Simulation summary

| formula | space group | case | functional | remark | result | measured |
|---|---|---|---|---|---|---|
| tetragonal K2(ClF4)(HF2) | P4/mbm | - | HSE | - | electronic dielectric constant 2.00; lowest optical phonon frequency at Γ 61 cm-1; top of the phonon spectrum at Γ with the LO–TO correction applied 1465 cm-1 | - |
| orthorhombic SrCo2Ge2O7 | Cmcm | - | r²SCAN | - | ΔHf -1.87 eV/atom | - |
| hexagonal YNi2Al3 | P6/mmm | - | r2SCAN+rVV10 | - | net magnetization 0.00 Bohr magnetons per atom | - |
| triclinic AgHg(CO3)F | P1 | - | DD-r2SCANH with spin-orbit coupling | - | DD-r2SCANH minimum direct gap minus fundamental gap 0.04 eV | - |
| monoclinic HgIn2Se4 | C2/m | - | HSE06+D3 | - | atomic volume 26.8 Å³/atom | HgIn2Se4 (I-4): volume = 28.00 Å³/atom (diffraction) |
| cubic Cu2BeAl | Fm-3m | - | r²SCAN | - | minimum principal-axis plasma energy ħω_p,min 8.35 eV; flat-surface solar absorptance 31 %; plasmonic figure of merit −ε′/ε″ at 800 nm 5.84; R(800 nm) 92 %; luminous transmittance in daylight (10 nm film) 34 % | - |
| cubic Ti4CN3 | Pm-3m | - | linear response in PBEsol | - | electron-phonon coupling constant λ 0.52 | - |
| orthorhombic CrTe2I | Cmcm | - | r2SCAN+rVV10 | - | maximum magnetic moment on an individual atom 3.11 μ_B; volume magnetization μ0M 0.00 T; energy of the lowest non-ferromagnetic order relative to the ferromagnetic state -8 meV per magnetic atom | - |
| half-Heusler HfPdSn | - | - | r²SCAN | - | calculated band gap 0.48 eV | - |
| Na2Ge3P3 | C2/m | - | r²SCAN | - | calculated band gap 1.39 eV | - |
| AlSiP4 | P21/c | - | r²SCAN | - | density 3.00 g/cm3; energy of cohesion 3.85 eV/atom; density of states at the Fermi level 0.324 per eV per atom | - |
| tetragonal La3AcSb2 | P-4m2 | - | GGA-PBEsol | - | ΔHf -0.81 eV/atom | - |
| hexagonal RbMgI3 | P63/mmc | - | G0W0 with spin-orbit coupling | - | calculated band gap 5.10 eV | - |
| tetragonal BaPt2Al2 | I4/mmm | wavelength: 633, thickness: 10 | PBEsol, from the optical spectrum | - | ωp,intra 5.21 eV | - |
| tetragonal Pd5InSi | P4/mmm | - | GGA-PBEsol | - | room-temperature resistivity 8.0 μΩ cm | - |
| cubic ReBe4Si | F-43m | - | phonons alone in PBEsol, at 300 K | - | electron mean free path at 300 K 5.3 nm | - |
| monoclinic RbNaZnTe2 | C2/m | - | r2SCAN+rVV10 | - | net magnetization 0.00 Bohr magnetons per atom | - |
| triclinic Al2VO4(PO4) | P1 | - | r²SCAN | - | electronic dielectric constant 2.58; lowest optical phonon frequency at Γ 64 cm-1; top of the phonon spectrum at Γ with the LO–TO correction applied 1237 cm-1 | - |
| triclinic Al2Si2O5(OH)4 | P1 | gap: G0W0 | the Bethe-Salpeter equation (on r2SCAN's bands, from G0W0's gap) | - | calculated optical gap (first bright exciton, based on the G₀W₀ band gap) 8.26 eV | - |
| CaRhH3 | Pm-3m | - | GGA-PBEsol | - | room-temperature resistivity 2.2 μΩ cm | - |
| trigonal Na2SrSe2 | P-3m1 | - | r2SCAN+rVV10 | - | highest Γ-point phonon frequency without LO–TO splitting 198 cm-1; scattering efficiency S of the strongest band at Raman shifts above 50 cm⁻¹ 33.4 10⁻⁹ per cm and steradian; total Raman scattering efficiency above 50 cm⁻¹ (excluding LO modes) 101.7 10⁻⁹ per cm and steradian; area of the most intense Raman band as a percentage of the total spectral area 33 % | - |
| monoclinic Sr2GaGeN | P21/m | - | a calculation of effective masses (r2SCAN on HSE06's structure, without spin-orbit coupling) | - | effective hole mass mh* along the direction of smallest mass 0.08 mₑ; hole effective mass in the heaviest direction 2.66 mₑ; splitting between the top two valence bands at the VBM 0.66 eV; minimum energy separation to the next conduction band for states near the CBM 0.00 eV; minimum splitting between the top two valence bands near the VBM 0.51 eV; r2SCAN mean effective mass m* of the heavier carrier type 0.56 mₑ | - |
| orthorhombic Dy3GaO6 | Cmc21 | - | r²SCAN | without LO-TO splitting | highest phonon wavenumber at q = 0 (without LO–TO splitting) 677 cm-1 | - |
| monoclinic Sc2S3 | C2/m | - | HSE | - | net magnetization 0.00 Bohr magnetons per atom | - |
| tetragonal Li7TlSe2 | I4/mmm | - | r2SCAN+rVV10 | - | density 3.80 g/cm3; E_hull (compound itself excluded from the hull) 31 meV per atom; energy of cohesion 2.83 eV/atom; density of states at the Fermi level 0.07 per eV per atom | - |
| monoclinic NaGeTaO5 | C2/c | - | HSE | - | net magnetization 0.00 Bohr magnetons per atom | - |
| tetragonal Cs2SrBr4 | I4/mmm | - | HSE | - | calculated smallest direct gap 5.51 eV | - |
| trigonal Cs2Bi2Al2O7 | P-3m1 | - | HSE | - | atomic volume 20.4 Å³/atom | - |
| tetragonal Ag2CuTaTe4 | P-42m | - | self-consistent phonons (a learned potential corrected by PBEsol, on DFT's structure as the potential relaxed it when warm) | - | V_atom (300 K, SCPH, PBEsol-corrected machine-learned force field) 29.43 Å³/atom; degree of anharmonicity σ at 300 K from SCPH, as relaxed with a machine-learning potential corrected to PBEsol 0.25 | - |
| monoclinic NbTe4I | C2/c | - | r2SCAN+D4 | - | conduction-band effective mass 0.82 mₑ | - |
| trigonal Li7Zn5Ge3 | P3m1 | - | r²SCAN | - | density 4.58 g/cm3; E_hull (compound itself excluded from the hull) 67 meV per atom; energy of cohesion 2.28 eV/atom; density of states at the Fermi level 0.13 per eV per atom | - |
| hexagonal La3Th2Sn3C | P63/mcm | - | r2SCAN+rVV10 | - | ΔHf -0.67 eV/atom | - |